Simulation summary

| Compound | Space group | System | measured | Method | Remark | Result |
|---|---|---|---|---|---|---|
| Al₂MgO₄ spinel | - | -1.6% biaxial strain in the (111) plane | unstrained Al2MgO4 (Fd-3m): thermal conductivity 15 W/(m K) (ceramic); unstrained Al2MgO4 (spinel, Fd-3m): thermal conductivity 14.6 W/(m K) (300 K), thermal conductivity 15.1 W/(m K) (ceramic) | PET-MAD-S 1.6+D3(BJ) (machine-learned potential) | - | direction-averaged lattice contribution to the thermal conductivity at 300 K 41.90 W/m·K; lattice thermal conductivity κ⊥ (normal to c) at 300 K 41.34 W/m·K; lattice thermal conductivity parallel to c (300 K) 43.03 W/m·K; average κL at 300 K (isotopically pure) 42.57 W/m·K |
| PbSb2O6-type CaO₆Sb₂ | No. 162 | -3% biaxial strain in the (0001) plane | - | PET-OMat-S+D3(BJ) (machine-learned potential) | - | direction-averaged lattice contribution to the thermal conductivity at 300 K 12.03 W/m·K; lattice thermal conductivity κ⊥ (normal to c) at 300 K 14.57 W/m·K; lattice thermal conductivity parallel to c (300 K) 6.951 W/m·K; average κL at 300 K (isotopically pure) 12.17 W/m·K |
| Ge₂SSnTe₂ | No. 156 | - | - | GGA-PBEsol | doubtful | direction-averaged lattice contribution to the thermal conductivity at 300 K 1.543 W/m·K; lattice thermal conductivity κ⊥ (normal to c) at 300 K 1.696 W/m·K; lattice thermal conductivity parallel to c (300 K) 1.236 W/m·K; average κL at 300 K (isotopically pure) 1.555 W/m·K |
| rhombohedral S₂W | - | +1% uniaxial strain along [11-20] | unstrained S2W (P63/mmc): thermal conductivity 53 W/(m K) (bilayer), thermal conductivity 124 W/(m K) (in the basal plane, 295 K), thermal conductivity 2.9 W/(m K) (along c, 295 K, frequency-domain thermoreflectance) | PET-OMat-S+D3(BJ) (machine-learned potential) | - | direction-averaged lattice contribution to the thermal conductivity at 300 K 120.8 W/m·K; lattice thermal conductivity κ⊥ (normal to c) at 300 K 179.9 W/m·K; lattice thermal conductivity parallel to c (300 K) 2.523 W/m·K; average κL at 300 K (isotopically pure) 161.8 W/m·K |
| chalcopyrite As₂MgSi | - | +1.6% biaxial strain in the (100) plane | - | PET-OMAD-S+D3(BJ) (machine-learned potential) | - | direction-averaged lattice contribution to the thermal conductivity at 300 K 6.718 W/m·K; lattice thermal conductivity κ⊥ (normal to c) at 300 K 6.868 W/m·K; lattice thermal conductivity parallel to c (300 K) 6.419 W/m·K; average κL at 300 K (isotopically pure) 6.782 W/m·K |
| Li2BaAsP | I4mm | - | - | r2SCAN meta-GGA | - | direction-averaged lattice contribution to the thermal conductivity at 300 K 4.891 W/m·K; lattice thermal conductivity κ⊥ (normal to c) at 300 K 5.326 W/m·K; lattice thermal conductivity parallel to c (300 K) 4.019 W/m·K; average κL at 300 K (isotopically pure) 4.980 W/m·K |
| Mg5ZnO6 | P4/mmm | at 4.5 GPa | - | r2SCAN meta-GGA | - | direction-averaged lattice contribution to the thermal conductivity at 300 K 28.62 W/m·K; lattice thermal conductivity κ⊥ (normal to c) at 300 K 33.17 W/m·K; lattice thermal conductivity parallel to c (300 K) 19.51 W/m·K; average κL at 300 K (isotopically pure) 30.50 W/m·K |
| Si₃Sn | No. 164 | at 4.5 GPa | - | PET-OMat-S (machine-learned potential) | - | direction-averaged lattice contribution to the thermal conductivity at 300 K 30.45 W/m·K; lattice thermal conductivity κ⊥ (normal to c) at 300 K 34.50 W/m·K; lattice thermal conductivity parallel to c (300 K) 22.36 W/m·K; average κL at 300 K (isotopically pure) 32.42 W/m·K |
| AlInN₂ | No. 115 | - | - | PET-MAD-S 1.6 (machine-learned potential) | doubtful | direction-averaged lattice contribution to the thermal conductivity at 300 K 112.1 W/m·K; lattice thermal conductivity κ⊥ (normal to c) at 300 K 126.9 W/m·K; lattice thermal conductivity parallel to c (300 K) 82.64 W/m·K; average κL at 300 K (isotopically pure) 113.5 W/m·K |
| Ga₂Mg₃O₆ | No. 160 | - | - | r2SCAN meta-GGA | doubtful | direction-averaged lattice contribution to the thermal conductivity at 300 K 6.970 W/m·K; lattice thermal conductivity κ⊥ (normal to c) at 300 K 8.328 W/m·K; lattice thermal conductivity parallel to c (300 K) 4.254 W/m·K; average κL at 300 K (isotopically pure) 7.061 W/m·K |
| S₇SeSn₄ | No. 160 | at 3 GPa | - | PET-OMat-S (machine-learned potential) | - | direction-averaged lattice contribution to the thermal conductivity at 300 K 6.491 W/m·K; lattice thermal conductivity κ⊥ (normal to c) at 300 K 6.348 W/m·K; lattice thermal conductivity parallel to c (300 K) 6.776 W/m·K; average κL at 300 K (isotopically pure) 6.619 W/m·K |
| alpha-MgCl2 | R-3m | - | - | PET-MAD-S 1.6+D3(BJ) (machine-learned potential) | - | direction-averaged lattice contribution to the thermal conductivity at 300 K 7.524 W/m·K; lattice thermal conductivity κ⊥ (normal to c) at 300 K 10.61 W/m·K; lattice thermal conductivity parallel to c (300 K) 1.359 W/m·K; average κL at 300 K (isotopically pure) 7.712 W/m·K |
| As₂Ga₃Sb | No. 156 | - | - | PET-OMat-S (machine-learned potential) | - | direction-averaged lattice contribution to the thermal conductivity at 300 K 16.09 W/m·K; lattice thermal conductivity κ⊥ (normal to c) at 300 K 17.39 W/m·K; lattice thermal conductivity parallel to c (300 K) 13.48 W/m·K; average κL at 300 K (isotopically pure) 16.37 W/m·K |
| AsB₂P | No. 115 | at 4 GPa | - | PET-MAD-S 1.6 (machine-learned potential) | - | direction-averaged lattice contribution to the thermal conductivity at 300 K 410.5 W/m·K; lattice thermal conductivity κ⊥ (normal to c) at 300 K 439.4 W/m·K; lattice thermal conductivity parallel to c (300 K) 352.7 W/m·K; average κL at 300 K (isotopically pure) 437.5 W/m·K |
| AlAs₃Ga₂ | No. 119 | - | - | PET-OMat-S+D3(BJ) (machine-learned potential) | - | direction-averaged lattice contribution to the thermal conductivity at 300 K 29.92 W/m·K; lattice thermal conductivity κ⊥ (normal to c) at 300 K 32.35 W/m·K; lattice thermal conductivity parallel to c (300 K) 25.05 W/m·K; average κL at 300 K (isotopically pure) 30.35 W/m·K |
| zincblende SeZn | No. 216 | +3% uniaxial strain along [111] | unstrained SeZn (F-43m): thermal conductivity 18 W/(m K) (polycrystal, CVD); unstrained SeZn (sphalerite, F-43m): thermal conductivity 19 W/(m K) | r2SCAN meta-GGA | - | direction-averaged lattice contribution to the thermal conductivity at 300 K 15.50 W/m·K; lattice thermal conductivity parallel to c (300 K) 15.17 W/m·K; average κL at 300 K (isotopically pure) 16.44 W/m·K |